DFT (r2SCAN) predicts that InB (P2/m) has a calculated density of 6.07 g/cm³, a crystal binding energy relative to isolated atoms of 4.24 eV atom⁻¹ and an electronic density of states at the Fermi level N(E_F) of 0.25 per eV per atom.
DFT-PBEsol gives EuHfF7 (P21) a Hubbard-I f-to-conduction-band excitation energy of 9.5 eV.
DFT (r2SCAN) gives Sr7Al2Ti4V2As2O17 (I4/mmm) a theoretical minimum vertical gap between the valence and conduction bands of 0.52 eV and a theoretical E_g^SOC of 0.36 eV.
DFT (r2SCAN) predicts that Ge3SiTe5 (P-3) has a heat of formation of -0.07 eV atom⁻¹.
DFT (r2SCAN) predicts that KYGe2 (Cmcm) (NM calculation) has a theoretical VBM–CBM gap of 0.00 eV.
r2SCAN+rVV10 gives RhAs4 (P1) a volume of 20.1 Å3/atom.
r2SCAN+rVV10 predicts that Th3IrH4O4 (Amm2) has a calculated density of 11.09 g/cm³, a crystal binding energy relative to isolated atoms of 6.31 eV atom⁻¹ and an electronic density of states at the Fermi level N(E_F) of 0.237 per eV per atom.
DFT (r2SCAN) gives the (110) surface plane of Ti2Mn3CoGa2 (Pn-3m) a surface energy γ of 1.75 J/m².
r2SCAN+rVV10 predicts that the (001) surface plane of cesium monoantimonide (P21/c) has a surface energy γ of 0.22 J/m².
DFT (r2SCAN) predicts that YTaN (P4/nmm) has a heat of formation of -1.21 eV atom⁻¹.
DFT (r2SCAN) gives Zr2Zn2Sn (I41/amd) a calculated density of 7.42 g/cm³, a formation energy ΔE_cp relative to the most competing phases of 124 meV atom⁻¹, a crystal binding energy relative to isolated atoms of 3.88 eV atom⁻¹ and an electronic density of states at the Fermi level N(E_F) of 0.33 per eV per atom.
DFT (r2SCAN) gives the (213) surface plane of Mn2FeRu (I4/mmm) a surface energy γ of 2.25 J/m².
DFT (r2SCAN) predicts that Ba3IrO6 (I4/m) has a theoretical VBM–CBM gap of 0.82 eV.
r2SCAN+rVV10 gives MnS (R-3m) a formation energy ΔE_cp relative to the most competing phases of 85 meV atom⁻¹.
r2SCAN+rVV10 predicts that Sc2Sn3N4 (P3m1) has a magnetic moment of 0.00 μB/atom.
r2SCAN+rVV10 predicts that Ag3As2 (P2/m) has a heat of formation of 0.02 eV atom⁻¹.
DFT (r2SCAN) predicts that Sc4MgFe2Ni (I4/mmm) has a volume of 17.9 Å3/atom.
DFT (r2SCAN) predicts that CaCu3Ni2W2O12 (Pn-3) has a volume of 10.3 Å3/atom.
DFT (r2SCAN) gives VSb2 (I4/mcm) (no spin) a volume of 20.1 Å3/atom. In experiments on VSb2 (I4/mcm), the volume is 20.18 Å³/atom (293 K, diffraction).
r2SCAN+rVV10 predicts that CuCoIn2Se5 (P1) has a magnetic moment of 0.00 μB/atom.
derived from r2SCAN and from the RPA on formation and cohesion (on r2SCAN's orbitals) gives TiW7 (P4/mmm) an absolute deviation of the functional's formation energy E_f from the RPA value of 0.03 eV atom⁻¹.
DFT (r2SCAN) gives FeIn4Si5 (C2/m) a volume of 20.9 Å3/atom.
DFT (r2SCAN) predicts that aluminum monotelluride (R3m) has a magnetic moment of 0.00 μB/atom.
r2SCAN+rVV10 predicts that Co2Sb2Se5 (P21/m) has a calculated density of 5.67 g/cm³, a formation energy ΔE_cp relative to the most competing phases of 102 meV atom⁻¹ and a crystal binding energy relative to isolated atoms of 3.46 eV atom⁻¹.